DFT results

According to r2SCAN, Mg₂ZnCdTe₄ [Pm] (-2.4% equibiaxial strain in (001)) has a minimum optical phonon frequency ω_min at the Γ point (imaginary modes negative) of 30.10 cm-1, a mean high-frequency relative permittivity of 6.114 and a directionally averaged long-wavelength refractive index of 2.473.
According to r2SCAN, LiYSe2 [P4/mmm] (on the lattice of LiYS2) has a calculated band gap of 0.32 eV.
At the PBEsol level, BaCaH₂N₂ [I4₁md] (remark: doubtful) shows a harmonic average of the effective mass of holes over crystal directions of 0.860 m0.
At the r2SCAN level, NiVP2 [P63/mmc] shows a DOS within ~0.2 eV of E_F of 0.488 states/eV per atom.
According to mBJ, Mg₃MoAs₄ [Pmn2₁] (remark: doubtful) has a harmonic average of the effective mass of holes over crystal directions of 0.762 m0.
According to PBEsol, SrGe₂Te₃ [P-3m1] has a minimum optical phonon frequency ω_min at the Γ point (imaginary modes negative) of 24.75 cm-1.
According to WC, GaAl₄N₅ [Imm2] (remark: doubtful: it includes the strain energy of another functional's geometry) has an E_form of -1.45 eV/atom.
At the HSE06 level, anti-CdI2-type dititanium oxide shows a DOS within ~0.2 eV of E_F of 0.243 states/eV per atom and an average Fermi velocity of 5.414 10⁵ m/s.
According to PET-OMat-S (machine-learned potential), InAl₃P₃As [P3m1] (remark: without LO-TO splitting) has a highest phonon wavenumber at q = 0 (without LO–TO splitting) of 443 cm-1.
According to SCAN0, YCdInO₄ [R3m] (with the lattice vectors of ScCdInO₄) has a calculated band gap of 3.63 eV.
According to r2SCAN, Zr₂NbCo₂ [Immm] ((001) plane strained biaxially by +3.6%, remaining dimensions unchanged) has an avg. NN distance r_NN of 2.626 Å, a min. Co–1NN distance of 2.455 Å and a longest Co–neighbour distance in the first coordination sphere of 2.609 Å.
According to WC, A15 V₃Rh has a volume of 13.3 Å³/atom. In experiments on it, the volume is 13.54 Å³/atom (diffraction).